Simulation summary

We ran DFT-HSE06 on monoclinic Sr2Sc3InO8 in Cm ((100) biaxial strain, ε∥ = +2.25%, ε⊥ = 0) and found that its calculated minimum direct band gap is 4.811 eV, its strain-induced change in total energy is 13.58 meV atom⁻¹ and its avg. in-plane stress (+ = tension) is 7.210 GPa.
When cubic Ca3PBr3 in Pm-3m ([001] axis strained uniaxially by -1.5%) is calculated with DFT-HSE06, the calculated minimum direct band gap is 2.462 eV.
When tetragonal CuBS2 in I-42d ([110] axis strained uniaxially by +1%) is calculated with vdW-DF, the calculated minimum direct band gap is 2.009 eV. Measurements on CuBS2 (I-42d) find an optical gap of 3.61 eV (at an unstated temperature, by diffuse reflectance, on a powder).
When monoclinic Cd2PCl2 in C2/m is calculated with DD-RSH-CAM+SOC, the calculated minimum direct band gap is 3.758 eV.
When Y2InGaN4 in Amm2 is calculated with HSE12s+SOC, the calculated minimum direct band gap is 2.385 eV.
We ran DFT-HSE06 on MgCd3S2Te2 in Pm (on the lattice of MgZn3S2Te2) and found that its calculated minimum direct band gap is 1.894 eV.
When tetragonal Ga3B4P7 in I-4m2 (-3% equibiaxial strain in (100)) is calculated with DFT-HSE06, the calculated minimum direct band gap is 0.456 eV, the strain-induced change in total energy is 27.51 meV atom⁻¹ and the avg. in-plane stress (+ = tension) is -10.21 GPa.
When CaCdZnS3 in Cm is calculated with DFT-HSE06, the calculated minimum direct band gap is 3.003 eV.
When cubic CsK2As in Fm-3m is calculated with WC, the calculated minimum direct band gap is 0.761 eV.
When wurtzite CdSe in P63mc (+0.75% uniaxial strain along [11-20]) is calculated with TPSS, the calculated minimum direct band gap is 0.810 eV. In experiments on unstrained CdSe (P63mc), the band gap is 1.73 eV (bulk).
We ran vdW-DF-cx on rhombohedral ordered InSbS1.5Se1.5 in R3m and found that its calculated minimum direct band gap is 1.131 eV.
We ran PBE0 on rhombohedral ScInSb2S6 in R3m (-3% equibiaxial strain in (0001)) and found that its calculated minimum direct band gap is 1.870 eV.